Li$_{3}$CaHf$_{12}$N$_{16}$ (Im$\bar{3}$m) | r2SCAN meta-GGA | total magnetic moment per atom 0.0 μ_B/atom
TcRh (Pmma), spin-orbit: if heavy | isotropic Eliashberg theory in r²SCAN | r2SCAN-based isotropic Migdal–Eliashberg critical temperature corrected for spin-orbit interaction where applicable 0.1 K
AlSi$_{31}$C$_{28}$N$_{4}$ (P$\bar{4}$3m) | r2SCAN meta-GGA | mean atomic volume 10 Å3/atom
NiPtS2Br2 (R-3m) | Boltzmann equation in r²SCAN+rVV10 | fractional contribution of intermode tunnelling to κ$_{ph}$ at T = 300 K from the phonon Boltzmann equation in r2SCAN 0.26 % | mean phonon Γ/ω (r2SCAN+vdW, 300 K) 0.7 %
MgMnS2 (Pmn21) | r²SCAN+rVV10, with HSE06's ε∞ | ε$_{s}$ 7
Li$_{2}$GeSe$_{3}$ (Imm2) | r²SCAN+rVV10 | total magnetic moment per atom 0.0 μ_B/atom
cubic Ag2O (Pn-3m) | r²SCAN+rVV10 | total magnetic moment per atom 0.0 μ_B/atom
LiNbGa$_{2}$(100) slab (P4/mmm) | DFT (PBEsol) | surface formation energy 1.5 J m⁻²
γ-CoV2O6 (P-1) | r²SCAN+U | B$_{0}$ 100 GPa
NbNOF6 (R3), (11-23) surface | r²SCAN+rVV10 (remark: perhaps lowered by a distortion) | surface formation energy 0.2 J m⁻²
Si2Te3 (C2/m) | HSE06 hybrid DFT | computed E$_{gap}$ 2.5 eV [measured: Si2Te3 (hexagonal, P-31c): band gap 1.89 eV]
Al$_{2}$Ge$_{2}$O$_{7}$ (P$\bar{1}$) | r2SCAN meta-GGA | mean atomic volume 9 Å3/atom [measured: Al2Ge2O7 (C2/c): volume 11.39 Å³/atom (diffraction)]